ZrMnO4 (space group No. 13) was studied in r²SCAN, where its V/N equals 10.3 Å^3/atom.
B2O3 (space group P-6) was studied in r2SCANh, where its V/N equals 13.6 Å^3/atom. When B2O3 (P3121) is measured, the volume is 9.05 Å³/atom (diffraction).
Within r2SCAN+rVV10, AlGe2AsO8 (space group No. 71) is found to have a V/N of 9.1 Å^3/atom.
Within r²SCAN, ZnNi2Fe (space group No. 225) is found to have a V/N of 11.5 Å^3/atom.
NbMnYCaO6 (space group No. 7) was studied in r²SCAN, where its V/N equals 12.2 Å^3/atom.
Within r2SCAN+rVV10, HfRaS3 (space group No. 194) is found to have a V/N of 25.8 Å^3/atom.
Within r²SCAN, Rh2Os3NiTa2 (space group No. 115) is found to have a V/N of 14.3 Å^3/atom.
BaK4TeBr4 (space group No. 87) was studied in HSE06, where its V/N equals 39.2 Å^3/atom.
OsReV2TaHf (space group No. 8) was studied in r²SCAN, where its V/N equals 15.9 Å^3/atom.
Be5Sb2Te4 (space group No. 62) was studied in r2SCAN+rVV10, where its V/N equals 23.4 Å^3/atom.
Within r²SCAN, AlPt2Hf2Sb (space group No. 115) is found to have a V/N of 20.4 Å^3/atom.
HfMgN2 (space group No. 141) was studied in HSE06, where its V/N equals 11.2 Å^3/atom.